Simulation summary

| compound | space group | case | theory | remark | result | experimental value |
|---|---|---|---|---|---|---|
| Hf₂TiTe₆ | R-3, #148 | - | optB88-vdW | - | mean atomic volume 30.8 Å^3/atom | - |
| Ga₂Al₂P₃Sb | Amm2, #38 | - | PET-MAD-S 1.6 (machine-learned potential) | - | lowest q = 0 optical phonon frequency ν_opt (minus sign if imaginary) 54.04 1/cm; Tr(κL)/3 at 300 K 24.00 W/m-K; orientation-averaged phonon thermal conductivity at 300 K for isotopically pure material 24.58 W/m-K | - |
| KCaIrH₆ | F-43m, #216 | - | N12 | - | VRH shear modulus G 19.98 GPa; VRH-averaged elastic modulus E 51.26 GPa; stiffness matrix element C11 73.71 GPa; stiffness matrix element C12 22.24 GPa; stiffness matrix element C44 16.85 GPa | - |
| Rb₂PbCl₆ | P-3m1, #164 | - | PBEsol | doubtful | εs 9.4 | - |
| ordered Ge₀.₄Si₀.₆ | R3m, #160 | - | r2SCAN | - | mean atomic volume 21.1 Å^3/atom | - |
| NaCuHgHfSSe3 | P1 | - | SevenNet-0 (machine-learned potential) | - | lowest q = 0 optical phonon frequency ν_opt (minus sign if imaginary) 25.76 1/cm | - |
| HfTiSnPtSe8 | P2/m | - | r2SCAN | - | average DOS within approximately ±0.4 eV of the Fermi level 0.249 states/eV per atom | - |
| AgAuCl₄ | C2/c, #15 | ε_biax = -1% in the (001) plane | rVV10 | - | mean atomic volume 24.3 Å^3/atom | unstrained AgAuCl4 (C2/c): volume = 24.88 Å³/atom (diffraction) |
| BaIrAs2 | R-3m | - | PBEsol | - | compression modulus 88 GPa | - |
| Ti₃Zn₂Sn | P4/mmm, #123 | fixed Ti₃Zn₂Ga cell | r2SCAN | without LO-TO splitting | highest optical phonon frequency at Γ 275 1/cm | - |
| Cd₅SSe₃Te | I4mm, #107 | - | HISS | - | average DOS within approximately ±0.2 eV of the Fermi level 0.040 states/eV per atom | - |
| Zr₃Co₆Al₂In | Immm, #71 | - | r2SCAN | - | volumetric mass density 7.712 g/cm3; mean nearest-neighbour distance 2.596 Å; lattice parameter a 4.321 Å; cell parameter along the b axis 6.120 Å; c lattice constant 12.96 Å; mean interatomic distance between aluminum and its 8 nearest neighbouring atoms 2.617 Å | - |
| In3AlP3Sb | R3m | - | HISS | - | mean atomic volume 26.0 Å^3/atom | - |
| BeCu₂SnSe₃S | P1, #1 | - | PBEsol+D3(BJ) | doubtful: the gap is so narrow that the bands may be inverted | electron band mass 0.06 m_e | - |
| TaSe2 | R-3m | -0.75% uniaxial strain along [11-20] | rev-vdW-DF2 | - | average DOS within approximately ±0.2 eV of the Fermi level 0.555 states/eV per atom; mean Fermi velocity ⟨vF⟩ 4.875 10⁵ m/s | - |
| K₂TeCl₄I₂ | I4/m, #87 | - | r2SCAN | without LO-TO splitting | highest optical phonon frequency at Γ 263 1/cm | - |
| PtRh₄Au₄ | I4/mmm, #139 | - | HSE06 | - | spin polarisation in the vicinity of the Fermi level -58.15 %; maximum site-projected spin moment 1.335 Bohr magnetons | - |
| SrMoO₃ | C2/m, #12 | - | PBEsol+DMFT | - | theoretical energy gap 0.00 eV | - |
| RbSc2Br7 | Cmmm | - | PBEsol | - | Debye temperature ΘD from the average sound velocity 212.9 K | - |
| GaIn3P4 | Pmn21 | - | r2SCAN | - | mean atomic volume 24.3 Å^3/atom | - |
| Ba₂Eu₂InGa₃Al₄ | I4mm, #107 | - | HSE06 | - | theoretical energy gap 0.00 eV | - |
| BaMn₂Bi₂ | I4/mmm, #139 | at 1.5 GPa | r2SCAN | - | mean atomic volume 28.9 Å^3/atom | - |
| SrBiAsO₆ | P312, #149 | ε_biax = -1.2% in the (0001) plane | HSE06 | - | theoretical smallest valence-to-conduction band gap at the same k-point 3.710 eV; strain energy per atom 3.931 meV/atom; average in-plane stress (tensile positive) -3.747 GPa | - |
| TiMoGe | Pmm2 | - | PBEsol | - | polycrystalline shear wave velocity 3.074 km/s; Debye temperature ΘD from the average sound velocity 413.4 K | - |